## Cu4MgY in F-43m
r²SCAN results
net magnetization: 0.00 μ_B/atom

## GaFe3Cr2Ge in Cmmm
r²SCAN results
maximum local magnetic moment: 2.82 μB
magnetization: 0.35 T
modulus of the electron spin polarization P(EF): 25 %
E(lowest non-FM order) − E(FM): -81.6 meV per magnetic atom

## SnO2 in P-3m1
rev-vdW-DF2 results
density: 6.10 g/cm^3
decomposition energy (negative if stable): 196 meV/atom
measured: SnO2 (cassiterite, P42/mnm): density 6.8 g/cm³ (natural mineral, specific gravity)

## Li2SiS3 in Cmc21
r²SCAN+rVV10 results
heat of formation: -1.21 eV per atom

## Ge-doped GaAs (10^17 cm⁻³) grown at 800 °C with an anion share of 0
Our DFT code (r²SCAN) results
log10 of the hole concentration in cm⁻³: 17.43
log10 of the solubility limit in cm⁻³: 20.21
dopant supersaturation: -1.16 eV

## actinium oxide in P-3m1
r²SCAN results
heat of formation: -3.60 eV per atom

## Au deposited on Pd(100) at 280 K and 0.001 ML/s
VASP (PBE) results
E_diff (terrace): 0.601 eV
total barrier for downward step crossing: 0.497 eV
log10(island count per cm2): 12.60
exposed seed area fraction after 1 ML of deposition: 2.82 %
proportion of atoms entering the seed by place exchange: 0.0 %

## magnesium aluminate in R-3m
r²SCAN results
heat of formation: -3.09 eV per atom
measured: MgAl2O4 (spinel, Fd-3m): formation enthalpy -2299.3 kJ/mol (298 K)

## Au(100)|MgO|MnO|MnO at −1.5% strain
VASP (PBE+U) results
electron work function: 4.40 eV
ordering energy: -40.7 meV
film stress × thickness: -8.78 N/m
interfacial work of separation: 1.45 J/m^2

## SrRhGa in I4/mmm
r²SCAN+rVV10 results
net magnetization: 0.00 μ_B/atom

## KCoS2 in P63/mmc
r²SCAN+rVV10 results
density: 3.73 g/cm^3
cohesion energy: 3.84 eV per atom

## GeIrS in Pca21
r²SCAN+rVV10 results
density: 9.99 g/cm^3
cohesion energy: 5.28 eV per atom
D(EF): 0.591 per eV per atom

## Cu2LaKSb2 in P-3m1, (0001) surface plane
r²SCAN results
surface energy γ: 0.42 J/m^2

## Ni12RaB6 in R-3m, (02-21) surface plane, spin-paired calculation
r²SCAN results
surface energy γ: 1.86 J/m^2

## Y3Co4Ge2Si2 in I4/mmm
r²SCAN results
average volume per atom: 16.6 Å^3/atom

## N-doped Cu2O (10^18 cm⁻³) grown at 950 °C with an anion share of 1
Our DFT code (r²SCAN) results
remark: in holes, at the solubility limit
log₁₀(doping limit/cm⁻³): 20.35

## C center in Al32Ga14B2N48 at −2% lattice strain
HSE (32% exact exchange) results
energy above the composition-weighted average of the unstrained binaries: 125 meV per cation

## LiIrSe2 in Pnma
r²SCAN results
heat of formation: -0.72 eV per atom

## ThIr2Si2 in I4/mmm
r²SCAN results
heat of formation: -1.13 eV per atom

## tungsten diphosphide in Cmc21, (111) surface plane
GGA-PBE results
surface energy γ: 1.56 J/m^2

## surface with H3C–Si(O)–S–Si–OH dimers under +1.5% strain
Quantum ESPRESSO (PBE, equivalent core) results
right-atom Si 2p BE shift: 1.36 eV

## LiSrHfPd in P4/nmm
r²SCAN results
average volume per atom: 24.4 Å^3/atom

## Al2Ga2SeS5 in Cm
optB86b-vdW results
net magnetization: 0.00 μ_B/atom

## IrRhP in F-43m
r²SCAN results
heat of formation: -0.67 eV per atom

## Zn-doped GaP (10^17.24 cm⁻³) grown at 710 °C with an anion share of 0.5
HSE (33% exact exchange) defect energies in mass action results
remark: in holes, at the solubility limit
log₁₀(doping limit/cm⁻³): 18.55

## zircon-type neodymium chromate(V)
GGA-PBEsol results
Wulff-averaged surface energy: 0.61 J/m^2
relative area of the most exposed facet family in the Wulff construction: 69 %
flatness of the equilibrium crystal shape: 1
elongation of the Wulff polyhedron: 1.92
Wulff shape sphericity Ψ: 0.82
energy of formation of a 5 nm nanocrystal: -2.546 eV per atom

## CdCl2 in I41/amd
r²SCAN+D4 results
average volume per atom: 26.1 Å^3/atom
measured: CdCl2 (R-3m): volume 24.94 Å³/atom (diffraction)

## K2Sr2Ta3O10 in I4/mmm
r²SCAN results
density: 6.93 g/cm^3
decomposition energy (negative if stable): 28 meV/atom
cohesion energy: 6.42 eV per atom
D(EF): 0.22 per eV per atom

## GaNi3Sb in P-6m2, (11-20) surface plane, spin-paired calculation
r²SCAN results
surface energy γ: 1.47 J/m^2

## alpha-lead dioxide
HSE06+D3 results
calculated band gap Eg: 0.45 eV
measured: PbO2 (β, P42/mnm): optical gap 1.7 eV

## SiC: 4H-SiC with 3 C removed, structure 7da9e4
Our DFT code (PBEsol) results
ΔE vs. initial structure: -0.17 eV

## bismuth phosphate in I41/amd
r²SCAN results
calculated band gap Eg: 5.07 eV
measured: BiPO4 (phase not stated): band gap 4.2 eV (approximate value)